1. YCo2In in Pmma, (001) surface, 7.1 Å film: HISS near-Fermi-level density of states (DOS, window half-width ≈ 0.2 eV) 0.336 states/eV per atom, degree of spin polarisation around EF 10.62 %, largest local magnetic moment (spin contribution) 2.074 Bohr magnetons
2. Ga2InHg3Te3I3 in P31m, no. 157: SCAN+rVV10 ΔH_mix relative to HgGaTeI (P3m1) and HgInTeI (P3m1) 0.380 meV/atom
3. GaPtHf in P-62c, no. 190: OFR2 near-Fermi-level density of states (DOS, window half-width ≈ 0.4 eV) 0.323 states/eV per atom
4. ZnGeN2 in I-42d: WC calculated direct band gap 1.627 eV [observed: ZnGeN2 (Pna21): band gap 3.2 eV (powder, diffuse reflectance at room temperature)]
5. Ag2Pd9Cr in P4/mmm, no. 123: GAM (remark: not the ground state) near-Fermi-level density of states (DOS, window half-width ≈ 0.4 eV) 1.108 states/eV per atom, degree of spin polarisation around EF 24.82 %, largest local magnetic moment (spin contribution) 3.210 Bohr magnetons
6. Ge2Mg2SeS2Te in Cm: DFT (r2SCAN) formation energy from the elements -0.73 eV atom⁻¹
7. Ca3Ir4Sn4 in I-42m, Sb substituting for Sn, 1 in 12: DFT-PBEsol unit-cell parameter a 7.970 Å, cell parameter along the c axis 7.964 Å, average bond length at the dopant site (4 nearest neighbors) 2.585 Å, relative change in mean atomic volume -0.068 %
8. HgNaCsS2 in Cmme, no. 67, cadmium substituting for mercury, 1-in-6 replacement: DFT (r2SCAN) unit-cell parameter a 6.570 Å, b 14.84 Å, cell parameter along the c axis 6.295 Å, average bond length at the dopant site (2 nearest neighbors) 2.338 Å, relative change in mean atomic volume -0.131 %
9. Al5P2Sb3 in R3m, no. 160: hybrid DFT (HSE06) unit-cell parameter a 4.162 Å, cell parameter along the c axis 51.17 Å, mass density 3.647 g/cm3, average nearest-neighbor distance 2.490 Å, minimum interatomic distance 2.374 Å
10. Ba2Bi in I4/mmm, Sn substituting for Bi, 1 in 10: DFT (r2SCAN) substitutional energy 0.81 eV
11. SrZnOTe in Cmc21, (100) surface, 8.5 Å film: r²SCAN+rVV10 VBM depth below vacuum 5.10 eV
12. Nb14TaSb in P4/mmm, no. 123, neutral niobium vacancy defect (site 1 of 5), 32-atom cell, chemical potentials of the pure elements: AM05 (remark: doubtful: it includes the strain energy of another functional's geometry) E_form 3.36 eV
13. ZnCoSc in P31m, no. 157, neutral cobalt antisite on the zinc site, 27-atom cell, chemical potentials of the pure elements: DFT-PBEsol E_form 0.31 eV
14. Ga2BN3 in Imm2, (100) surface, 5.9 Å film: HLE17 VBM depth below vacuum 6.63 eV
15. Pd4La3SrAs4 in C2/m, no. 12: DFT (r2SCAN) average nearest-neighbor distance around La (CN = 12) 3.246 Å, average nearest-neighbor distance around Sr (CN = 12) 3.284 Å
16. SrAg2S2 in Fddd, La substituting for Sr, 1 in 6: hybrid DFT (HSE06) (remark: doubtful: it includes the strain energy of another functional's geometry) substitutional energy 0.94 eV
17. Al4RuMo in Cmmm, no. 65: DFT-PBEsol (remark: without LO-TO splitting) ω_max(Γ) 368 cm^-1
18. Fe3Ni4Ga in I4/mmm, (100) surface, 8.8 Å film: DFT (r2SCAN) magnetic moment 1.38 Bohr magnetons per atom
19. SrTeO4 in P2/c, no. 13, (010)-oriented surface, slab thickness = 12.1 Å: DFT-PBEsol VBM depth below vacuum 5.73 eV
20. AlAuS2 in Ibam, no. 72, cadmium substituting for aluminum, 1-in-8 replacement: HSE06+D3(BJ) (remark: doubtful: it includes the strain energy of another functional's geometry) substitutional energy 2.52 eV
21. Co4MoTi5 in P4/mmm, no. 123: N12 near-Fermi-level density of states (DOS, window half-width ≈ 0.4 eV) 1.149 states/eV per atom
22. Mo6Ta in R-3m, no. 166, (10-11)-oriented surface, slab thickness = 7.6 Å: DFT (r2SCAN) vacuum work function 4.03 eV
23. SrHN in Cmcm, (110) surface, 12.0 Å film: DFT (r2SCAN) surface energy σ 0.56 J/m2
24. AlIn2Hf9 in P4/mmm, no. 123: OFR2 near-Fermi-level density of states (DOS, window half-width ≈ 0.4 eV) 0.846 states/eV per atom